Calculated properties

## Ga3Se2 (space group No. 166)
LDA results
cell volume per atom: 19.8 Å³/atom

## NaCoCl3 (space group No. 36)
r2SCAN+D3(BJ) results
cell volume per atom: 23.8 Å³/atom

## chalcopyrite AgGaSe2, at 2 GPa
PET-OMAD-S (machine-learned potential) results
cell volume per atom: 23.5 Å³/atom
expt.: AgGaSe2 (I-42d) at ambient pressure: volume 24.42 Å³/atom (diffraction)

## Cu4InSn2Sb (space group No. 139)
r2SCAN results
cell volume per atom: 19.5 Å³/atom

## Sr2Au3Ag4 (space group No. 69)
MACE-MPA-0 (machine-learned potential) results
cell volume per atom: 22.4 Å³/atom

## hcp Ni (space group No. 194), -3% biaxial strain in the (10-10) plane
PBEsol results
cell volume per atom: 10.1 Å³/atom
expt.: unstrained Ni (Fm-3m): volume 10.94 Å³/atom (diffraction)

## MnFeAu4Pd3 (space group P-1), P-1 order with 67% unlike pairs
r2SCAN results
cell volume per atom: 15.8 Å³/atom

## La2SbSe (space group No. 74)
PBEsol results
cell volume per atom: 30.5 Å³/atom

## Mg2PAs3 (space group Cmc21)
PET-MAD-S 1.6 (machine-learned potential) results
cell volume per atom: 24.2 Å³/atom

## HgCdSTe (space group No. 160), -2% biaxial strain in the (0001) plane
rev-vdW-DF2 results
cell volume per atom: 30.6 Å³/atom

## C40 NbSi2
r2SCAN results
cell volume per atom: 14.6 Å³/atom
expt.: volume 14.60 Å³/atom (diffraction)

## InGa3As3Sb (space group P3m1)
SOGGA results
cell volume per atom: 25.2 Å³/atom